DFT results

Calculations on silica (SiO$_2$) (P1) ((001)-plane biaxial strain: +1%) with PET-MAD-S 1.6 (machine-learned potential) yield a mean atomic volume of 17.2 Å³/atom. Measurements on unstrained SiO2 (P1) find a volume of 14.74 Å³/atom (diffraction).

With DFT-r2SCAN, we obtain for CaLaCoO$_4$ (P2$_1$2$_1$2$_1$) a maximum atom-resolved spin moment of 1.760 μB.

Calculations on Co$_2$Ag (I4/mcm) with EAM (force field) yield a lowest zone-center optical phonon frequency (negative if imaginary) of -98.97 cm-1.

With DFT-PBE, we obtain for ZnBi2TiO6 (R3) a mean atomic volume of 13.5 Å³/atom.

Calculations on ZnMnTe$_2$ (P$\bar{3}$m1) with DFT-PBEsol (remark: not the ground state) yield a density of electronic states g(E) within roughly 0.2 eV on either side of the Fermi level of 0.536 states/eV per atom, a ⟨v$_F$⟩ of 4.147 10⁵ m/s, a degree of spin polarisation around E$_F$ of -0.21 % and a maximum atom-resolved spin moment of 3.990 μB.

Calculations on GaAlN2O8 (C2) (+0.8% biaxial strain in the (001) plane) with DFT-PBE yield a strain energy E$_s$ of 0.145 meV per atom and an average in-plane stress (σ$_{xx}$ + σ$_{yy}$)/2 (tensile > 0) of 0.620 GPa.

Calculations on SnGeSi (Imm2) (-0.8% biaxial strain in the (100) plane) with DFT-r2SCAN yield a mean atomic volume of 25.1 Å³/atom.

With DFT-PBE, we obtain for lanthanum lutetium oxide (LaLuO$_3$) (C2/m) (+0.75% strain applied along the [010] axis) (remark: doubtful) a hole eff. mass (directional harmonic avg.) of 2.401 m₀.

Calculations on ordered In$_{0.5}$Ga$_{0.5}$Se (P$\bar{6}$m2) (+1.6% (0001) biaxial strain, out-of-plane dimension fixed) with r2SCAN+D3(BJ) yield a hole eff. mass (directional harmonic avg.) of 0.279 m₀, a strain energy E$_s$ of 4.239 meV per atom and an average in-plane stress (σ$_{xx}$ + σ$_{yy}$)/2 (tensile > 0) of 1.588 GPa.

Calculations on Cs2AuInCl6 (Pmn21) with DFT-PBE yield a mean atomic volume of 33.5 Å³/atom.

Calculations on RuWTi$_2$O$_8$ (Cm) (lattice parameters set to HfWTi$_2$O$_8$ values) with DFT (LDA) yield a density of electronic states g(E) within roughly 0.4 eV on either side of the Fermi level of 0.248 states/eV per atom.

With PBE+U, we obtain for SrPbZrTiO$_6$ (Pmm2) (remark: doubtful) a CBM effective mass of 0.82 m₀.

With MACE-MPA-0 (machine-learned potential), we obtain for Na$_5$InGe$_2$ (P2$_1$/m) a compression modulus of 19 GPa.

Calculations on Pb$_6$S$_3$SeTe$_2$ (C2/m) (+1% (100) biaxial strain, out-of-plane dimension fixed) with DFT-PBE yield an average nearest-neighbor distance of 3.071 Å, a distance from selenium to the closest atom in its first coordination shell of 3.150 Å and a longest Se bond length in the first coordination shell of 3.154 Å.

Calculations on AgIn$_2$Sn$_2$ (I4/mmm) with optB88-vdW (remark: without LO-TO splitting) yield a highest optical phonon frequency at Γ of 110 cm-1.

With DFT (LDA), we obtain for WSb$_2$ (Pnnm) a mean atomic volume of 22.4 Å³/atom.

Calculations on hafnium silicate (HfSiO$_4$) (Cmmm) with BLYP yield a mean atomic volume of 10.7 Å³/atom. As measured, HfSiO4 (I41/amd) has a volume of 10.73 Å³/atom (diffraction).

With DFT-PBE, we obtain for Ag$_3$Cu$_3$Sn$_2$ (Amm2) a density of electronic states g(E) within roughly 0.4 eV on either side of the Fermi level of 0.266 states/eV per atom.

Calculations on ordered PbZr$_{0.5}$Hf$_{0.5}$O$_3$ (P4/mmm) with DFT-PBE (remark: doubtful) yield a CBM effective mass of 0.28 m₀.

Calculations on delafossite copper aluminum oxide (R$\bar{3}$m) ((0001)-plane biaxial strain: +0.8%) with DFT-r2SCAN yield a CBM effective mass of 0.72 m₀.

With DFT-PBEsol, we obtain for MgZnHgTe$_3$ (Imm2) a CBM effective mass of 0.07 m₀.

With DFT-r2SCAN, we obtain for GeSb$_2$Se$_4$ (I$\bar{4}$m2) a ΔH$_f$ of -0.14 eV/atom.

With DFT-PBEsol, we obtain for ordered PbZr$_{0.5}$Ti$_{0.5}$O$_3$ (P4/mmm) (remark: without LO-TO splitting) a highest optical phonon frequency at Γ of 740 cm-1.

Calculations on AlBN2 (C2/m) (at 3 GPa) with rev-vdW-DF2 yield a longest N bond length in the first coordination shell of 1.547 Å and a volumetric strain of -8.204 %.